formula	symmetry	case	method	remark	result	experimental value
Ge₄Pd₃Sr₂Zn	P-4m2, No. 115	-	AM05	-	calculated band gap Eg 0.00 eV	-
C₆H₁₆ClN	P31c, No. 159	-	rVV10	-	lowest optical phonon frequency at Γ (imaginary shown as negative) 52.51 1/cm	-
Rb5LiSbAs	R3m	on the lattice of K5LiSbAs	hybrid DFT (HSE06)	-	mean nearest-neighbor separation 3.128 Å; d_avg (Rb site to first-shell neighbours) 3.796 Å	-
NaNbS₂	P-6m2, No. 187	biaxially strained by -3% in the (0001) plane	hybrid DFT (HSE06)	-	volume per atom 16.9 A^3/atom	unstrained NaNbS2 (P63/mmc): volume = 17.81 Å³/atom (diffraction)
scheelite-type CaMoO4	I41/a	-	hybrid DFT (HSE06)	-	volume per atom 13.1 A^3/atom	volume = 12.98 Å³/atom (diffraction)
FeNTi	P4/nmm, No. 129	90° magnetic spiral	DFT (r2SCAN)	-	magnetic moment 0.00 Bohr magnetons per atom	-
Al₃Cu₂Lu	P6/mmm, No. 191	-	hybrid DFT (HSE06)	doubtful: it includes the strain energy of another functional's geometry	enthalpy of formation -0.42 eV/atom	-
Ag₂CaS₂	P-3m1, No. 164	-	WC+SOC	-	calculated min. direct gap 0.656 eV	-
Cd3HgS4	Amm2	-0.75% biaxial strain in the (010) plane	DFT (r2SCAN)	-	calculated band gap Eg 1.15 eV	-
MoS₃Sr	Pm-3m, No. 221	at p = 6 GPa	DFT (LDA)	-	volume per atom 19.6 A^3/atom	-
WV2SnS8	P2/m	-	BEEF-vdW	doubtful: it relaxed to a cell whose proportions differ from the given one's by over 8%	calculated band gap Eg 0.00 eV	-
Ga₃In₂P₅	Imm2, No. 44	-	hybrid DFT (HSE06)	-	a 3.980 Å; b-axis lattice constant 20.00 Å; unit-cell edge length c 5.629 Å; ρ 4.402 g cm⁻³; mean nearest-neighbor separation 2.399 Å; shortest Ga nearest-neighbour distance 2.362 Å	-
Ag₂Al₅	C2/m, No. 12	-	DFT-PBEsol	-	mean bond length between the Al site and its 12 nearest neighbours 2.846 Å	-
Se	C2/c, No. 15	-	PBEsol+D3	-	calculated min. direct gap 0.469 eV	Se (P3221): smallest direct gap = 1.95 eV (at an unstated temperature)
AsHf₂Mg₂Sb	Cmcm, No. 63	biaxially strained by -1% in the (001) plane	PET-OMat-S (machine-learned potential)	-	volume per atom 21.6 A^3/atom	-
HfIn₂Pt₁₂Zr	I4/mmm, No. 139	biaxially strained by +3% in the (110) plane	DFT (r2SCAN)	-	DOS near EF (about ±0.4 eV) 0.472 states/eV per atom; E_strain 21.23 meV atom⁻¹; average in-plane stress (tensile positive) 6.574 GPa	-
CoNi	Pmma, No. 51	at p = 5 GPa	DFT-PBEsol	-	longest Co–neighbour distance in the first coordination sphere 2.452 Å; volume change -2.016 %	-
BaCr₃O₄	Cmmm, No. 65	-	PBEsol+DMFT	not the ground state	largest local d moment surviving at long times in the paramagnet 3.850 Bohr magnetons; largest instantaneous d-shell magnetic moment 3.916 Bohr magnetons	-
AlIn₂N₂P	P3m1, No. 156	-	DFT (r2SCAN)	-	DOS near EF (about ±0.2 eV) 0.096 states/eV per atom	-
CoCl3	P-31m	-	r2SCAN+rVV10	-	ρ 3.409 g cm⁻³; mean nearest-neighbor separation 2.237 Å; a 5.707 Å; unit-cell edge length c 5.710 Å; d_min(Co–any atom) 2.237 Å	-
CuCN	P6mm	-1.2% biaxial strain in the (11-20) plane	hybrid DFT (HSE06)	doubtful	electron effective mass m* 0.44 m0	-
CaO₈Sb₂Sn	C2/m, No. 12	-	DFT-PBEsol	doubtful: it relaxed to a cell whose proportions differ from the given one's by over 8%	calculated band gap Eg 0.74 eV	-
C₆Si₄VW	P3m1, No. 156	-	DFT (r2SCAN)	-	DOS near EF (about ±0.4 eV) 0.310 states/eV per atom	-
TaSn2PtSe8	P3m1	-	r2SCAN+rVV10	-	volume per atom 24.2 A^3/atom	-
FeGaRh₂	P4/mmm, No. 123	-	PBEsol+DMFT	-	largest local d moment surviving at long times in the paramagnet 2.969 Bohr magnetons; largest instantaneous d-shell magnetic moment 3.099 Bohr magnetons	-
PtPdCdIn	Pmmm	-	DFT-PBEsol	-	enthalpy of formation -0.45 eV/atom	-
C₃N₆Y₂	R-3c, No. 167	biaxially strained by +2.4% in the (0001) plane	DFT-PBEsol	-	volume per atom 16.6 A^3/atom	-
Ca₃CePd₄	P4/mmm, No. 123	-	WC	doubtful: it includes the strain energy of another functional's geometry	enthalpy of formation -0.63 eV/atom	-
Ag₂Li₇	P-31m, No. 162	-	DFT-PBEsol	without LO-TO splitting	maximum zone-center phonon frequency (no LO-TO splitting) 383 1/cm	-
Ge₄NiTi	F222, No. 22	-	HSEsol+SOC	-	DOS near EF (about ±0.2 eV) 0.367 states/eV per atom	-
Co₂NiRh	Pmm2, No. 25	biaxially strained by +0.75% in the (001) plane	DFT-PBEsol	-	a 2.570 Å; b-axis lattice constant 4.092 Å; unit-cell edge length c 4.360 Å; ρ 10.12 g cm⁻³; mean nearest-neighbor separation 2.483 Å; shortest Co nearest-neighbour distance 2.457 Å	-
Fe₃IrPt₂Rh₂	Fmmm, No. 69	-	MACE-MPA-0 (machine-learned potential)	-	Hill shear modulus 112.1 GPa; Hill Young's modulus EH 289.2 GPa; VRH Poisson's ratio 0.290; polycrystalline longitudinal sound velocity 5.192 km/s; shear sound speed (polycrystalline) 2.824 km/s; Debye temperature derived from elastic moduli 388.1 K	-